- tetragonal La₂InTe in P4/mmm, No. 123: r2SCAN+rVV10 density of states within about 0.2 eV of the Fermi level 0.807 states/eV per atom, mean Fermi velocity 3.570 10⁵ m/s
- hexagonal calcium telluride in P6₃/mmc, No. 194, uniaxial [11̄00] strain of +0.5%: r2SCAN volume 33.0 Å³ per atom [measured: unstrained CaTe (Fm-3m): volume = 31.93 Å³/atom (diffraction)]
- Ca2MgPAs in Cmc21: r2SCAN lattice constant a 4.220 Å, lattice constant b 15.95 Å, lattice constant c 7.294 Å, density 2.845 g/cm³, mean distance to the nearest neighbour 2.709 Å
- trigonal ScCu₂GaO₄ in P3̄m1, No. 164, +2.25% isotropic strain within the (0001) plane: r2SCAN strain normal to the (0001) plane -1.077 %
- tetragonal CoNiP in P4/nmm, No. 129: r2SCAN lowest optical phonon at the zone centre (negative if imaginary) 87.96 cm⁻¹
- FeCo3Ni2Zn2N2 in Fmmm: r2SCAN+rVV10 net moment 0.69 μB per atom
- ZrTi3S8 in R-3m: GFN1-xTB (tight binding) (remark: doubtful: the cell and its end members may not have kept one structure) energy of mixing from TiS2 and ZrS2 in the Fd-3m structure -42.11 meV/atom
- tetragonal Ti₂Rh in I4/mmm, No. 139, uniaxial [001] strain of -1%: r2SCAN (remark: without LO-TO splitting) top optical phonon 354 cm⁻¹
- tetragonal SrSn₂Bi in P4/mmm, No. 123: HSE06 energy of formation -0.38 eV per atom
- cubic Ba₂HoSbO₆ in Fm3̄m, No. 225, -3% isotropic strain within the (001) plane: PBEsol (remark: not the ground state; doubtful: the cells may be in different spin or electronic states, so their differences needn't come from the stated change) energy relative to the unstrained cell 42.19 meV/atom
- tetragonal rubidium hexabromotitanate(IV) in I4/m, No. 87: PBEsol volume 31.3 Å³ per atom
- orthorhombic In₂Au₄SbBi in Fmmm, No. 69: r2SCAN lowest optical phonon at the zone centre (negative if imaginary) 26.22 cm⁻¹